| Formula | Symmetry | Method | Remark | Atomic volume [Å^3/atom] | lab value |
|---|---|---|---|---|---|
| PtNiSi2 | Pmn21 | OFR2 | - | 13.5 | - |
| SnMgO2 | Ama2 | SevenNet-l3i5 (machine-learned potential) | - | 18.2 | - |
| Ga3Co4Hf | P4/mmm | MACE-MPA-0 (machine-learned potential) | - | 12.8 | - |
| CsSrCl3 | P4/mbm | PET-OMAD-S (machine-learned potential) | - | 34.2 | - |
| Pt2ScLaGe2 | P-3m1 | r2SCAN meta-GGA | - | 19.9 | - |
| Pd2SeS3 | P21 | GGA-PBEsol | - | 19.3 | - |
| AuBiOSe | Cmme | GGA-PBEsol | - | 19.1 | - |
| Co4Fe8SiGe3 | P-43m | r2SCAN meta-GGA | - | 11.4 | - |
| Ti6Ga2C | Fm-3m | PET-OMat-S (machine-learned potential) | - | 15.3 | - |
| V2PdNi | Cmmm | HSE06 hybrid DFT | - | 12.6 | - |
| CdHgO2 | R-3m | HSE06 hybrid DFT | - | 16.8 | CdHgO2 (C2/m): volume 15.04 Å³/atom (diffraction) |
| alpha-cristobalite germanium dioxide | P41212 | HSE06 hybrid DFT | - | 15.6 | GeO2 (P42/mnm): volume 9.23 Å³/atom (diffraction) |
| B2 zirconium cobalt | - | GGA-PBEsol | not the ground state | 15.5 | volume 16.09 Å³/atom (diffraction) |
| Sr5Nb2V2O15 | P3m1 | GGA-PBEsol | - | 12.3 | - |
| TbGa2 | P6/mmm | MACE-MPA-0 (machine-learned potential) | - | 21.3 | volume 20.25 Å³/atom (diffraction) |
| Mo3Ta4 | R-3m | SevenNet-l3i5 (machine-learned potential) | - | 17.1 | - |